DFT results

Within r2SCAN meta-GGA, austenitic MnNi2Ga is found to have a net moment of 1.18 μB per atom. When it is measured, the saturation moment per atom is 1 μB (bulk samples).
Within r2SCAN meta-GGA, NaScSeTe (R3m) is found to have a density of 4.413 g/cm³, a mean distance to the nearest neighbour of 2.860 Å, a lattice constant a of 4.073 Å, a lattice constant c of 21.57 Å and a mean distance from the Sc site to its 6 nearest neighbours of 2.840 Å.
Hf4C2SbTe (P-6m2, no. 187) was studied in DFT (PBEsol), where its bulk modulus equals 156 GPa.
Within r2SCAN meta-GGA, Sc3PtZn2 (P-3m1) is found to have a density of states within about 0.2 eV of the Fermi level of 0.609 states/eV per atom, a Drude plasma energy (mean over directions) of 4.098 eV, a Drude plasma energy (in the basal plane) of 4.322 eV, a Drude plasma energy (along c) of 3.609 eV, a resistivity times mean free path, ρλ (mean over directions) of 13.25 10⁻¹⁶ Ω m² and a resistivity times mean free path, ρλ (in the basal plane) of 12.12 10⁻¹⁶ Ω m².
Within HSEsol, Cu2TlAlSe3S (P1, no. 1) is found to have a calculated band gap of 0.96 eV.
beta-lutetium pyrosilicate (at 16 GPa) was studied in r2SCAN meta-GGA, where its volume equals 11.4 Å³ per atom. As measured, Lu2Si2O7 (C2/m) at ambient pressure has a volume of 12.51 Å³/atom (293 K, diffraction).
Within HSE06 hybrid DFT, SrNi2Sb2 (strontium nickel antimonide) (P-3m1, no. 164) (remark: without LO-TO splitting) is found to have a top optical phonon of 224 cm⁻¹.
Within HSE06 hybrid DFT, MgAg2GeSe4 (I-4, no. 82) (+0.8% [100] uniaxial strain) is found to have a lattice constant c of 11.38 Å, a density of 4.997 g/cm³, a mean distance to the nearest neighbour of 2.475 Å, a shortest distance from Se to its first shell of neighbours of 2.374 Å, a longest distance from Se to its first shell of neighbours of 2.707 Å and a mean transverse strain of -0.325 %.